First-principles data

hcp cobalt (P6₃/mmc, hexagonal) | WC | density of states within about 0.2 eV of the Fermi level: 0.824 states/eV per atom | spin polarisation near the Fermi level: -62.98 % | largest spin moment on one atom: 1.593 μB [experimental value: ordered moment = 1.71 μB (powder, for Co)]
Cr4CN3 (Pm-3m), at 7.5 GPa | DFT-r2SCAN (remark: doubtful) | volume: 8.8 Å³ per atom
palladium ditelluride (P6₃/mmc, hexagonal) | vdW-DF-cx | density of states within about 0.2 eV of the Fermi level: 0.492 states/eV per atom
Ge₃Si₃N₈ (Imm2, orthorhombic), (001) biaxial strain, ε = -0.75% | PET-MAD-S 1.6 (machine-learned potential) | volume: 8.9 Å³ per atom
MnCaO₂ (C2/m, monoclinic), (001) biaxial strain, ε = -2.4% | DFT-r2SCAN | largest spin moment on one atom: 4.503 μB
Zn₃Cd₃C₂Te₂ (Cmm2, orthorhombic), (001) biaxial strain, ε = +3.6% | DFT-PBE (remark: doubtful) | density of states within about 0.2 eV of the Fermi level: 0.223 states/eV per atom
magnesium oxide (P4₂/mnm, tetragonal) | LAK | mean electron effective mass: 0.38 electron masses
Hf₄CN₂ (Cmme, orthorhombic) | DFT-PBEsol | longest distance from C to its first shell of neighbours: 2.273 Å
InB₅N₆ (Cm, monoclinic) | PET-MAD-S 1.6 (machine-learned potential) | volume: 7.9 Å³ per atom
SnPb4Si (P3m1), at 3 GPa | DFT-PBE | change in volume: -7.944 %
AlHf (P-6m2, hexagonal), +1% uniaxial strain parallel to [1-100] | DFT-PBE | volume: 19.7 Å³ per atom
GaInAg₂S₄ (I-4, tetragonal) | DFT-PBE | hole mass (harmonic mean over directions): 0.313 m_e